B3N2As (space group I-4m2), -3.6% uniaxial strain along [001]
functional: PBEsol
cell volume per atom: 8 Å³ per atom

MnCoP4 (space group P2/m)
functional: PBEsol
net magnetization: 0.1 Bohr magnetons per atom

AgTi2As3 (space group P-4m2)
functional: LDA
formation enthalpy: -0.5 eV atom⁻¹

ZnBiI (space group Cmcm), uniaxial strain ∥ [001]: -0.8%
functional: r²SCAN+D3(BJ)
unit-cell parameter a: 4.779 Å
lattice parameter b: 21.06 Å
length of lattice vector c: 4.259 Å
mass density: 6.218 g/cm^3
mean nearest-neighbour distance: 2.680 Å
shortest bond length from Zn to its first coordination sphere: 2.673 Å

HfTaB4 (space group Pmmm)
functional: SevenNet-l3i5 (machine-learned potential)
lowest zone-centre optic mode frequency (negative when imaginary): 112.0 1/cm

ordered In0.5Ga0.5P0.75As0.25 (space group Fmm2)
functional: HSE06
unit-cell parameter a: 8.075 Å
lattice parameter b: 8.100 Å
length of lattice vector c: 11.53 Å
mass density: 4.727 g/cm^3
mean nearest-neighbour distance: 2.440 Å
mean In–neighbor distance (4 nearest neighbors): 2.553 Å

Re2CoSn3 (space group Cmmm), on the lattice of Mn2CoSn3
functional: LDA (VWN)
remark: doubtful: the result may owe much to the strain of another method's geometry
electronic DOS in a window of about ±0.2 eV centered on the Fermi energy: 1.028 states/eV per atom
spin polarization near EF: -35.52 %
maximum atom-resolved spin moment: 0.699 μ_B

MnCo5As (space group P4/mmm)
functional: PBEsol
remark: doubtful
Voigt–Reuss–Hill shear modulus: 111.8 GPa
E_Hill: 286.1 GPa
C11: 329.5 GPa
C12: 128.4 GPa
C13: 185.4 GPa
C33: 289.3 GPa

Nb3MoSi2Ge2 (space group Pmm2)
functional: PBEsol
remark: doubtful
ρ(300 K): 29 μΩ-cm

MgYCo4 (space group F-43m)
functional: rVV10
electronic DOS in a window of about ±0.2 eV centered on the Fermi energy: 1.276 states/eV per atom
spin polarization near EF: -73.12 %
maximum atom-resolved spin moment: 1.300 μ_B
measured: ordered moment 1 μB (for Co, spontaneous magnetization per Co atom)

ordered SnS0.2Se0.4Te0.4 (space group I4mm)
functional: MACE-MPA-0 (machine-learned potential)
cell volume per atom: 30 Å³ per atom

MgZr3 (space group I4/mmm)
functional: PBEsol
cell volume per atom: 22 Å³ per atom